{"formula": "HgZn₅S₄Te₂", "sg": "R3", "xc": "PET-MAD-S 1.6+D3(BJ) (machine-learned potential)", "remark": "without LO-TO splitting", "highest Γ-point phonon frequency [cm^-1]": 317}
{"formula": "Nb₅Ni", "sg": "Cmmm", "xc": "r2SCAN+rVV10", "DOS within ~0.2 eV of E_F [states/eV per atom]": 0.932}
{"formula": "MgLa2HfO6", "sg": "R-3", "xc": "r2SCAN", "min. optical phonon freq. at Γ (imag. as negative) [cm^-1]": -42.82}
{"formula": "Ca₄OS₃", "sg": "Pmn2₁", "case": "+1.2% shear, axes [100] and [010]", "xc": "PET-MAD-S 1.6 (machine-learned potential)", "remark": "without LO-TO splitting", "highest Γ-point phonon frequency [cm^-1]": 375}
{"formula": "6H-SiC", "sg": "P63mc", "case": "+1.6% biaxial strain in the (0001) plane", "xc": "PBEsol", "min. optical phonon freq. at Γ (imag. as negative) [cm^-1]": 139.8, "lattice thermal conductivity (κ_xx + κ_yy + κ_zz)/3 at 300 K [W m-1 K-1]": 280.8, "basal-plane (⊥ c) lattice thermal conductivity at T = 300 K [W m-1 K-1]": 317.1, "c-axis lattice thermal conductivity at 300 K [W m-1 K-1]": 208.1, "isotopically pure lattice thermal conductivity κ_pure at 300 K, averaged over x, y and z [W m-1 K-1]": 311.7, "experimental value": "SiC (6H, P63mc): thermal conductivity 4.9 W/(cm K) (293 K, doping 1e17 cm-3); unstrained SiC (6H, P63mc): thermal conductivity 490 W/(m K) (single crystal, in the basal plane, 300 K, high purity), thermal conductivity 273 W/(m K) (single crystal, along c, 300 K, semi-insulating)"}
{"formula": "Li2MgZnBi2", "sg": "P-4m2", "xc": "HSE06", "volume [A^3/atom]": 24.6}
{"formula": "LaInAl₃", "sg": "I4mm", "xc": "r2SCAN+SOC", "calculated band-gap energy [eV]": 0.00}
{"formula": "In₄GaSb₅", "sg": "R3m", "xc": "HSE06", "volume [A^3/atom]": 33.9}
{"formula": "AgYTe2", "sg": "R3m", "xc": "WC", "remark": "doubtful: it includes the strain energy of another functional's geometry", "E_f [eV atom⁻¹]": -0.62}
{"formula": "GeAs₂Te₄", "sg": "R-3m", "case": "(0001)-plane biaxial strain: +2.4%", "xc": "LDA", "average in-plane stress (tensile positive) [GPa]": 2.113}
{"formula": "Cu₄P", "sg": "I4/m", "xc": "r2SCAN", "bulk modulus K [GPa]": 147}
{"formula": "AgCd₂AlTe₄", "sg": "I-42m", "case": "(001)-plane biaxial strain: +3%", "xc": "r2SCAN", "min. optical phonon freq. at Γ (imag. as negative) [cm^-1]": 33.45}
{"formula": "VRuCo2", "sg": "P4/mmm", "xc": "PBEsol", "bulk modulus K [GPa]": 286}
{"formula": "GaAsSSe3", "sg": "P1", "xc": "PBEsol", "crystallographic density D_x [g cm⁻³]": 4.541, "mean nearest-neighbor separation [Å]": 2.296, "unit cell dimension a [Å]": 5.531, "lattice parameter b [Å]": 5.607, "c-axis lattice parameter [Å]": 6.194, "⟨d⟩ from the Ga site to its 4 NNs [Å]": 2.391}
{"formula": "NaMg₂Cd₂P₃", "sg": "R-3m", "xc": "PBEsol", "stiffness matrix element C13 [GPa]": 17.55, "stiffness matrix element C33 [GPa]": 55.70, "stiffness matrix element C44 [GPa]": 20.89, "ν_H": 0.247, "isotropic aggregate V_P [km/s]": 4.665, "polycrystalline shear wave velocity [km/s]": 2.703}
{"formula": "magnesium indium selenide (MgIn₂Se₄)", "sg": "I-42m", "case": "under biaxial strain of +1.6% in the (110) plane, other dimensions fixed", "xc": "r2SCAN", "min. optical phonon freq. at Γ (imag. as negative) [cm^-1]": 64.87}
{"formula": "Rh₃Pd₃Zn₃InGa₂", "sg": "Cmm2", "case": "pressure: 2 GPa", "xc": "rMS-RPBEl", "DOS within ~0.4 eV of E_F [states/eV per atom]": 0.333}
{"formula": "CdZnTe₂", "sg": "R3m", "xc": "HSE06", "calculated smallest valence-to-conduction band gap at the same k-point [eV]": 1.653}
{"formula": "PtCu₃", "sg": "R-3m", "xc": "EAM (force field)", "volume [A^3/atom]": 12.3}
{"formula": "layered perovskite strontium orthotitanate", "case": "+2.25% shear, axes [001] and [110]", "xc": "PBEsol", "total energy per atom referenced to zero strain [meV per atom]": 1.491, "τ [GPa]": 1.580}
{"formula": "Ca₄TeSe₃", "sg": "R-3m", "xc": "PBEsol", "reciprocal of the direction-averaged inverse hole effective mass [m₀]": 0.426, "VRH shear modulus G [GPa]": 32.09, "Hill-averaged Young's modulus [GPa]": 78.95, "stiffness matrix element C11 [GPa]": 88.90, "stiffness matrix element C12 [GPa]": 24.93}
{"formula": "Mn₂CoZn", "sg": "P4mm", "case": "(100)-plane biaxial strain: +1.5%", "xc": "PBEsol+DMFT", "largest long-lived d-shell local moment in the paramagnetic state [μ_B]": 3.559, "largest instantaneous d-shell magnetic moment [μ_B]": 3.692}
{"formula": "YScAlN₃", "sg": "P3m1", "case": "uniaxial [1-100] strain of +1.6%, laterally clamped", "xc": "PBEsol", "calculated smallest valence-to-conduction band gap at the same k-point [eV]": 1.433}
{"formula": "Sn4GeSe6", "sg": "C2/m", "xc": "GAM", "E_f [eV atom⁻¹]": -0.23}
{"formula": "In₂AlGaTe₃Se", "sg": "Cm", "xc": "HSE06", "ΔE_mix vs. Cm In₂AlGaSe₄ and Cm In₂AlGaTe₄ [meV per atom]": 0.076}
{"formula": "wurtzite SiGe", "case": "pressure: 1 GPa", "xc": "Tersoff (force field)", "remark": "without LO-TO splitting", "highest Γ-point phonon frequency [cm^-1]": 453, "experimental value": "Si0.5Ge0.5 (diamond-type random alloy, Fd-3m): highest zone-centre phonon 490 cm⁻¹ (film, 300 K, Raman scattering)"}
{"formula": "ZrZn2Ga", "sg": "I4/mmm", "xc": "PBEsol", "bulk modulus K [GPa]": 103}
{"formula": "W₃V₂C₅", "sg": "P-6m2", "xc": "SevenNet-0 (machine-learned potential)", "VRH shear modulus G [GPa]": 117.6, "Hill-averaged Young's modulus [GPa]": 313.6, "stiffness matrix element C11 [GPa]": 431.4, "stiffness matrix element C12 [GPa]": 243.4, "stiffness matrix element C13 [GPa]": 199.4, "stiffness matrix element C33 [GPa]": 708.0}
{"formula": "AgCu₃Al₄", "sg": "Cmmm", "xc": "MACE-MPA-0 (machine-learned potential)", "volume [A^3/atom]": 14.3}
{"formula": "AgAuInAlS₂Se₂", "sg": "C2", "xc": "OFR2", "volume [A^3/atom]": 23.8}
{"formula": "Ba₂Ga₂Al₂Se₅S₃", "sg": "P1", "xc": "r2SCAN", "crystallographic density D_x [g cm⁻³]": 4.052, "mean nearest-neighbor separation [Å]": 2.469, "unit cell dimension a [Å]": 6.120, "lattice parameter b [Å]": 8.008, "c-axis lattice parameter [Å]": 8.019, "mean interatomic distance between sulfur and its 2 nearest neighbouring atoms [Å]": 2.283}
{"formula": "Ag₄Zr₂Se₃S₃", "sg": "Cm", "xc": "PBEsol", "reciprocal of the direction-averaged inverse hole effective mass [m₀]": 0.528}